DFT results

Calculations on Al2As2GaP [Cm] (in the unit cell of InAl2PAs2) with DFT-r2SCAN yield a computed electronic band gap of 1.82 eV.
Calculations on an atomically thin sheet of gallium monoselenide (GaSe) (+0.8% in-plane biaxial strain) with HSE06@PBE yield a computed electronic band gap of 2.76 eV.
With DFT-PBE, we obtain for CoZn [P6/mmm] (FM state) a computed electronic band gap of 0.00 eV.
With HSE06@PBE, we obtain for ordered Cd0.5Zn0.5S [P3m1] a computed electronic band gap of 2.27 eV.
With PBE0, we obtain for rock-salt NaCl [Fm-3m] a computed electronic band gap of 7.27 eV. Measurements on it find a band gap of 8.6 eV (298 K).
Calculations on BiGeSbSe4 [I-4m2] with DFT-HSE06 yield a computed electronic band gap of 0.00 eV.
Calculations on an atomically thin sheet of HfS4Se4Sn3 with HSE06@PBE yield a computed electronic band gap of 0.99 eV.
With WC, we obtain for an atomically thin sheet of S2Se2SnV a computed electronic band gap of 0.00 eV.
Calculations on rock-salt ZnO [Fm-3m] with GW (G₀W₀@PBE) yield a computed electronic band gap of 2.16 eV. When ZnO (phase not stated) is measured, the band gap is 3.4 eV (intrinsic, undoped).
Calculations on Al4AsPSb2 [Pm] with DFT-HSE06 yield a computed electronic band gap of 1.30 eV.
Calculations on α-anhydrous magnesium sulfate ([010] axis strained uniaxially by -1.5%) with SCAN yield a computed electronic band gap of 6.60 eV.
Calculations on TaMoPt2 [Pmm2] (on the lattice of WMoPt2) with PBEsol+SOC yield a computed electronic band gap of 0.00 eV.
With GW (G₀W₀@LDA), we obtain for rock salt caesium chloride [Fm-3m] a computed electronic band gap of 7.48 eV. Experimentally, CsCl (Pm-3m) has a band gap of 8.3 eV.
Calculations on SnPO3 [P21/c] with HSE06@PBE yield a computed electronic band gap of 4.76 eV.
Calculations on LaNa2O4Y [C2/m] (-3% strain along the [100] axis, no transverse cell relaxation) with HSE06@PBE yield a computed electronic band gap of 5.68 eV.
Calculations on Ge2Si2Ti3Zr [Pmm2] (pressure: 4 GPa) with DFT-PBE yield a computed electronic band gap of 0.00 eV.